r²SCAN predicts that F7 Fe1 Hf1 Tl1 [Cmcm] has a largest spin moment on one atom of 3.730 μB. GGA-PBE predicts that Mn3 O6 W1 [R3] has a largest spin moment on one atom of 4.268 μB. When Mn3 O6 W1 (R3) is measured, the ordered moment is 4.2 μB (Ni3TeO6-type, for Mn, 5 K, neutron powder diffraction).